Computed values

HfNbO4 in P-4m2, +2% uniaxial strain along [001] by PBEsol => volume 11 Å^3/atom
VNb$_3$N$_4$ in #166, pressure: 16 GPa by PET-MAD-S 1.6 (machine-learned potential) => volume 10 Å^3/atom
cobalt monoboride in #62, pressure: 5 GPa by r2SCAN => volume 7 Å^3/atom [expt.: CoB (Pnma) at ambient pressure: volume = 7.86 Å³/atom (diffraction)]
MoVSe$_4$ in #187, (0001) in-plane biaxial strain of -0.75% by rev-vdW-DF2 => volume 20 Å^3/atom
MgZnSn$_4$O$_{10}$ in #38 by PBEsol => volume 13 Å^3/atom
Mg$_3$MnO$_4$ in #221 by PBEsol => volume 10 Å^3/atom
HfZr$_2$Se$_6$ in #164 by MACE-MPA-0 (machine-learned potential) => volume 24 Å^3/atom
ordered Cd$_{0.2}$Zn$_{0.8}$Te in #119 by bond-order (force field) => volume 29 Å^3/atom
HfNbSe$_4$ in #10, pressure: 4 GPa by r²SCAN+D3(BJ) => volume 21 Å^3/atom
MnNbP$_2$ in #164, pressure: 3 GPa by PBE => volume 14 Å^3/atom
ordered Sn$_{0.5}$Ge$_{0.5}$ in #186 by PBEsol => volume 28 Å^3/atom
ZrNi$_4$Zn in #216, -0.8% strain applied along the [001] axis by PBEsol => volume 12 Å^3/atom
caesium lead bromide in #38, +2.4% strain applied along the [010] axis by LDA => volume 37 Å^3/atom [expt.: unstrained CsPbBr3 (Pnma): volume = 39.83 Å³/atom (diffraction)]
alpha-quartz SiO2 in P3221 by PBEsol => volume 13 Å^3/atom [expt.: volume = 12.58 Å³/atom (diffraction)]
Y$_3$Fe$_3$Bi$_4$ in #43 by PBE => volume 24 Å^3/atom
ordered GaAs$_{0.2}$Sb$_{0.8}$ in #123 by r2SCAN => volume 22 Å^3/atom